Formula	Symmetry	System	Theory	Result	lab value
trigonal B4P3As	P3m1, #156	-	DFT-PBEsol	compression modulus 162 GPa	-
anticotunnite lithium oxide	-	+1.5% axial strain in the [001] direction	r2SCAN0	calculated band gap E_g 8.77 eV	unstrained Li2O (Fm-3m): band gap = 8.0 eV